| Crystal | Space group | System | expt. | Functional | Calculated E_gap [eV] |
|---|---|---|---|---|---|
| YPd2Si | #194 | - | - | HISS | 0.00 |
| (100)-oriented ordered Mg0.4Zn0.6Se surface | #119 | 8.1 Å thick | - | WC | 2.36 |
| (11-20)-oriented Sc4Pt2AgZn surface | #166 | 4.7 Å thick | - | AM05 | 0.00 |
| (110)-oriented IrBiP surface | #14 | 8.6 Å thick | - | hybrid DFT (HSE06) | 0.00 |
| SrCd2N2 | #164 | - | - | DFT (PBEsol) | 0.00 |
| Hg2MgBe2Se3Te2 | Cm | - | - | WC | 0.36 |
| (100)-oriented LaPd4Sn2 surface | #136 | 8.0 Å thick | - | hybrid DFT (HSE06) | 0.00 |
| (100)-oriented TaPd3 surface | #59 | 9.1 Å thick | - | rev-vdW-DF2 | 0.00 |
| hexagonal diamond Si | #194 | - | band gap 1.2 eV (4-layer polytype, optical transmission) | DFT (PBEsol) | 0.29 |
| (11-20)-oriented AgInSn surface | #160 | 5.0 Å thick | - | DFT (PBEsol) | 0.00 |
| (11-20)-oriented MgBeZnTe3 surface | #156 | 10.6 Å thick | - | HISS+SOC | 2.77 |
| Ba2Zn | I4/mmm | - | - | DFT (LDA) | 0.00 |